Simulation summary

Q: What does DFT-r2SCAN give for rhombohedral MgTe (R3m) (remark: without LO-TO splitting)?
A: The highest zone-center phonon frequency is 272 cm⁻¹.

Task: estimate the DFT-HSE06 result for Au2CrO2 (P-3m1) (-0.5% biaxial strain in the (0001) plane) (remark: without LO-TO splitting).
Answer: highest zone-center phonon frequency 606 cm⁻¹

Q: What does PET-MAD-S 1.6 (machine-learned potential) give for trigonal TlZnRhI6 (P312) (remark: without LO-TO splitting)?
A: The highest zone-center phonon frequency is 197 cm⁻¹.

Q: What does rev-vdW-DF2 give for delafossite LaCuO2 (R-3m) (+2.4% biaxial strain in the (0001) plane, other dimensions held) (remark: without LO-TO splitting)?
A: The highest zone-center phonon frequency is 601 cm⁻¹.
Experiment gives unstrained LaCuO2 (3-layer polytype, R-3m) a highest zone-centre phonon of 652 cm⁻¹ (powder, Raman).

Task: estimate the BLYP result for tetragonal Pt2Si (I4/mmm) ((100)-plane biaxial strain: +1.2%) (remark: without LO-TO splitting).
Answer: highest zone-center phonon frequency 275 cm⁻¹

Q: What does DFT-HSE06 give for BaCaSe2O6 (R-3) (remark: without LO-TO splitting)?
A: The highest zone-center phonon frequency is 827 cm⁻¹.

Q: What does BEEF-vdW give for hexagonal Mg2LaHgP3 (P63/mmc) (remark: doubtful: the smearing may have much effect on the result; without LO-TO splitting)?
A: The highest zone-center phonon frequency is 372 cm⁻¹.

Task: estimate the DFT-HSE06 result for tetragonal SrAuCuGe2 (I-4m2) ((001)-plane biaxial strain: +0.75%) (remark: without LO-TO splitting).
Answer: highest zone-center phonon frequency 223 cm⁻¹

Q: What does DFT-PBEsol give for rhombohedral Ba2SrW2O9 (R-3m) (+3.38% [1-100]/[0001] shear strain) (remark: without LO-TO splitting)?
A: The highest zone-center phonon frequency is 873 cm⁻¹.

Q: What does MACE-MPA-0 (machine-learned potential) give for monoclinic Al4TiO8 (C2/m) (remark: without LO-TO splitting)?
A: The highest zone-center phonon frequency is 825 cm⁻¹.

Task: estimate the DFT-r2SCAN result for SnSi4C2Ge3 (Imm2) (remark: without LO-TO splitting).
Answer: highest zone-center phonon frequency 716 cm⁻¹

Q: What does PET-OMAD-S (machine-learned potential) give for HgZnSeTe (I212121) (at 8 GPa) (remark: without LO-TO splitting)?
A: The highest zone-center phonon frequency is 273 cm⁻¹.

Task: estimate the DFT-PBEsol result for orthorhombic SrCa3S4 (Cmmm) (remark: without LO-TO splitting).
Answer: highest zone-center phonon frequency 270 cm⁻¹

Task: estimate the PET-MAD-S 1.6 (machine-learned potential) result for TaNb3Ti2C3 (P3m1) (remark: without LO-TO splitting).
Answer: highest zone-center phonon frequency 610 cm⁻¹

Q: What does DFT-HSE06 give for MgSiO3 post-perovskite (Cmcm) (+1.12% shear strain between [010] and [100]) (remark: without LO-TO splitting)?
A: The highest zone-center phonon frequency is 837 cm⁻¹.
As measured, unstrained MgSiO3 (R-3) has a highest zone-centre phonon of 802 cm⁻¹ (powder, 293 K, Raman spectroscopy).

Q: What does PET-OMAD-S+D3(BJ) (machine-learned potential) give for tetragonal Ag4TiTe4 (I-42m) (remark: without LO-TO splitting)?
A: The highest zone-center phonon frequency is 252 cm⁻¹.

Task: estimate the DFT-r2SCAN result for trigonal Cd4Se3Te (P3m1) (remark: without LO-TO splitting).
Answer: highest zone-center phonon frequency 193 cm⁻¹

Q: What does DFT-PBEsol give for TaNiAl2 (P4/mmm) (remark: without LO-TO splitting)?
A: The highest zone-center phonon frequency is 354 cm⁻¹.

Task: estimate the PET-OMAD-S (machine-learned potential) result for tetragonal Al5P3Sb2 (I-4m2) (remark: without LO-TO splitting).
Answer: highest zone-center phonon frequency 416 cm⁻¹

Q: What does DFT-r2SCAN give for In2Al5As4Bi3 (R3m) (remark: without LO-TO splitting)?
A: The highest zone-center phonon frequency is 363 cm⁻¹.

Q: What does DFT-r2SCAN give for rhombohedral ZnIn2TiO6 (R3) (uniaxial [0001] strain of -4.5%) (remark: without LO-TO splitting)?
A: The highest zone-center phonon frequency is 686 cm⁻¹.

Q: What does DFT-PBEsol give for orthorhombic MgGaAlO4 (Imma) (remark: without LO-TO splitting)?
A: The highest zone-center phonon frequency is 707 cm⁻¹.

Task: estimate the MACE-MPA-0 (machine-learned potential) result for Ta4Mo3 (R-3m) (remark: without LO-TO splitting).
Answer: highest zone-center phonon frequency 210 cm⁻¹

Task: estimate the DFT-r2SCAN result for C49 TiSi2 (Cmcm) (+4.5% [001] uniaxial strain, lateral dimensions fixed) (remark: without LO-TO splitting).
Answer: highest zone-center phonon frequency 429 cm⁻¹

Q: What does DFT-r2SCAN give for tetragonal Be2SSe (I-42d) (at 8 gigapascals) (remark: without LO-TO splitting)?
A: The highest zone-center phonon frequency is 688 cm⁻¹.

Task: estimate the PET-MAD-S 1.6 (machine-learned potential) result for KTlH2F4 (I422) (remark: without LO-TO splitting).
Answer: highest zone-center phonon frequency 1471 cm⁻¹

Q: What does PET-MAD-S 1.6 (machine-learned potential) give for hexagonal CuZnAs (P63mc) (remark: without LO-TO splitting)?
A: The highest zone-center phonon frequency is 235 cm⁻¹.

Q: What does PET-MAD-S 1.6+D3(BJ) (machine-learned potential) give for γ-GaSe (R3m) (uniaxial [11-20] strain of +1.6%) (remark: without LO-TO splitting)?
A: The highest zone-center phonon frequency is 302 cm⁻¹.
In experiments on unstrained GaSe (γ, R3m), the highest zone-centre phonon is 307.4 cm⁻¹ (single crystal, 298 K, A1 mode, Raman scattering).

Q: What does DFT-PBEsol give for cubic TiRuCoGa (F-43m) (remark: without LO-TO splitting)?
A: The highest zone-center phonon frequency is 258 cm⁻¹.

Q: What does PET-OMAD-S+D3(BJ) (machine-learned potential) give for rhombohedral BeCd4SeTe4 (R3m) (remark: without LO-TO splitting)?
A: The highest zone-center phonon frequency is 478 cm⁻¹.

Q: What does DFT-PBEsol give for rhombohedral SrMgTl2Cl6 (R-3) (remark: without LO-TO splitting)?
A: The highest zone-center phonon frequency is 265 cm⁻¹.

Q: What does r2SCAN+D3(BJ) give for rhombohedral TlGaSSe (R3m) (remark: without LO-TO splitting)?
A: The highest zone-center phonon frequency is 292 cm⁻¹.